DFT results

SiP (P-3m1), +0.5% biaxial strain in the (0001) plane by PET-OMat-S+D3(BJ) (machine-learned potential) -> cell volume per atom 19.4 A^3/atom; vs expt.: unstrained SiP (Cmc21): volume = 20.64 Å³/atom (293 K, diffraction)
Hf₃InN (Pm3̄m, No. 221) by SCAN -> cell volume per atom 17.4 A^3/atom
AlB2 (P6/mmm) by r2SCAN meta-GGA -> cell volume per atom 8.5 A^3/atom
Ir₂MgGa (Fm3̄m, No. 225) by MS0 -> cell volume per atom 13.8 A^3/atom
HfGeTe (P4/nmm, No. 129) by DFT (PBEsol) -> cell volume per atom 20.7 A^3/atom; vs expt.: volume = 21.22 Å³/atom (diffraction)
ordered Ba₀.₅Ca₀.₅AuAs₀.₇₅P₀.₂₅ (Cm, No. 8) by HSE06 hybrid DFT -> cell volume per atom 24.4 A^3/atom
Mg2Sn2P3As (C2), +0.75% biaxial strain in the (001) plane by HSE06 hybrid DFT -> cell volume per atom 25.8 A^3/atom
ordered In₀.₈Al₀.₂As₀.₆Sb₀.₄ (Cm, No. 8) by DFT (PBEsol) -> cell volume per atom 29.4 A^3/atom
InGaAlAs3 (Cm) by PET-OMAD-S (machine-learned potential) -> cell volume per atom 24.5 A^3/atom
ScZrS (P4/nmm, No. 129) by SOGGA11 -> cell volume per atom 20.8 A^3/atom
Fe₆In₅Pb (Immm, No. 71) by r2SCAN meta-GGA -> cell volume per atom 18.8 A^3/atom
HfMnFe6Al4 (C2/m) by r2SCAN meta-GGA (remark: doubtful: it relaxed to a cell whose proportions differ from the given one's by over 8%) -> cell volume per atom 13.2 A^3/atom
NbWSiC₃ (P3m1, No. 156) by r2SCAN meta-GGA -> cell volume per atom 12.4 A^3/atom
TaMoW₂ (Fm3̄m, No. 225) by r2SCAN meta-GGA -> cell volume per atom 16.2 A^3/atom
Zr₂AuAg (P4/mmm, No. 123) by DFT (PBEsol) -> cell volume per atom 19.0 A^3/atom
Y₃Ag₂In (P4/mmm, No. 123) by r2SCAN meta-GGA -> cell volume per atom 24.8 A^3/atom
ZrRhNiCu (Pmmm), +1.5% uniaxial strain along [001] by SG4 -> cell volume per atom 13.9 A^3/atom
Cs₂ScO₆Cl (Fm3̄m, No. 225) by DFT-LDA -> cell volume per atom 13.4 A^3/atom
PrNiB₂ (Amm2, No. 38) by r2SCAN meta-GGA (remark: not the ground state) -> cell volume per atom 14.8 A^3/atom
CaBiSbTiO6 (R3) by rev-vdW-DF2+U -> cell volume per atom 14.1 A^3/atom
ZnCd₂STe₂ (P3m1, No. 156) by HSE06 hybrid DFT -> cell volume per atom 30.0 A^3/atom
Ti3Si4C7 (R3m), +2% biaxial strain in the (10-10) plane by HSE06 hybrid DFT -> cell volume per atom 11.7 A^3/atom
Pb₃SiO₈ (Immm, No. 71) by DFT (PBEsol) -> cell volume per atom 12.5 A^3/atom
Al₂GeTe (I4̄2d, No. 122) by optPBE-vdW -> cell volume per atom 27.7 A^3/atom